Simulation summary

* monoclinic BiGaHf$_2$O$_8$ in P2: r2SCAN shear modulus 75 GPa, Young's modulus 196 GPa
* pyrochlore Tl$_2$Ge$_2$O$_7$: an estimate of the branch point (r²SCAN) height of the branch point above the valence-band top 2.40 eV
* LiF(100) grown on AgAlS$_2$(101): r²SCAN+rVV10 work of separation 0.623 J/m², shortest distance across 1.80 Å, interface dipole -2.84 eV
* hexagonal NbN in P-62m: r2SCAN volume 11.5 Å³ per atom [expt.: NbN (Fm-3m): volume = 10.47 Å³/atom (diffraction)]